formula; symmetry; case; method; remark; result; observed
orthorhombic hafnium tantalum titanium oxide HfTaTiO₆; Imm2, #44; -; DFT (PBE); -; "ρ_calc 8.943 g cm⁻³; mean nearest-neighbour distance 2.125 Å; a 3.546 Å; lattice parameter b 4.993 Å; unit-cell parameter c 10.56 Å; avg. NN distance at the Ta site (8 neighbors) 2.126 Å"; -
A15 Nb3Pb; Pm-3n; -; DFT (r2SCAN); doubtful: the average over energy may be far from the value at the Fermi level itself, and can even change the other way; DOS within ~0.2 eV of E_F 1.294 states/eV per atom; -
MgCdZnO3; Cm; +3% biaxial strain in the (001) plane; DFT (PBE); -; "E_strain 9.738 meV per atom; mean in-plane normal stress in the tension-positive convention 3.805 GPa"; -
rhombohedral Hf₅CN₄; R3̄m, #166; -; PET-MAD-S 1.6 (machine-learned potential); -; volume 11.8 A^3/atom; -
rhombohedral intermetallic Rb₄Ni₆AuSn₂; R3̄m, #166; -; DFT (PBE); -; "a 6.280 Å; unit-cell parameter c 29.03 Å"; -
SiO2; P6422; -; HSE06@PBE; -; theoretical bandgap 7.36 eV; SiO2 (quartz, P3121): band gap 9.0 eV (approximate)
2H-copper indium oxide; -; -; rev-vdW-DF2; -; volume 14.3 A^3/atom; CuInO2 (R-3m): volume 13.60 Å³/atom (diffraction)
tetragonal intermetallic PdNiZn₂; P4/mmm, #123; -; DFT (PBE); -; "DOS within ~0.2 eV of E_F 0.423 states/eV per atom; Fermi-surface average of v_F 5.739 10⁵ m/s"; -